First-principles data

GGA-PBEsol predicts that Rb3AgCl4 [Pm-3m] (remark: doubtful) has a hole mass (harmonic mean over directions) of 1.105 m_e. GGA-PBEsol predicts that Nb2HfCN2 [I4/mmm] has a resistivity times mean free path, ρλ (along c) of 6.512 10⁻¹⁶ Ω m². PET-OMat-S+D3(BJ) (machine-learned potential) predicts that Ca2PI [R-3m] (-1.6% (11-20) biaxial strain) has an energy relative to the unstrained cell of 3.652 meV/atom and a mean in-plane stress, positive in tension of -1.322 GPa. PBEsol on HSE06 bands + spin-orbit coupling predicts that GaBP2 [P3m1] has an electron mobility at 300 K (mean over directions) of 471.7 cm²/(V s), an electron mobility at 300 K (in the basal plane) of 464.5 cm²/(V s), an electron mobility at 300 K (along c) of 486.1 cm²/(V s), an electron mobility at 300 K (in the strained plane, on average) of 464.5 cm²/(V s), an electron mobility at 300 K (normal to the strained plane) of 486.1 cm²/(V s) and a hole mobility at 300 K (mean over directions) of 640.5 cm²/(V s). GGA-PBE gives Al2PAs [P-4m2] a calculated band gap of 1.2 eV. revPBE gives cubic sodium selenoantimonate [I-43m] (+1.5% (001) biaxial strain) a volume of 30 Å³ per atom. As measured, unstrained Na3SbSe4 (I-43m) has a volume of 26.38 Å³/atom (diffraction). PBE+D3 gives GeSiC2 [P-6m2] (-3% uniaxial strain along [1-100]) a calculated smallest direct gap of 1.656 eV. LDA gives Cu3Sc2GaO6 [C2/m] (remark: doubtful) a mean electron mass of 0.96 electron masses. GGA-PBEsol predicts that NiIr3 [P4/mmm] has a density of 20.01 g/cm³, a mean distance to the nearest neighbour of 2.606 Å, a lattice constant a of 2.692 Å, a lattice constant c of 7.274 Å and a mean distance from the Ir site to its 12 nearest neighbours of 2.665 Å. GGA-PBEsol gives body-centered cubic lithium a volume of 20 Å³ per atom. Experimentally, it has a volume of 21.61 Å³/atom (293 K, diffraction). GFN1-xTB (tight binding) predicts that zinc-blende boron phosphide (+1.2% (001) biaxial strain) has a calculated smallest direct gap of 2.967 eV. Measurements on BP (F-43m) find a smallest direct gap of 4.25 eV (film, photo- and electroreflectance). r²SCAN predicts that TiTaC2 [P4/mmm] has an elastic Debye temperature of 722.0 K.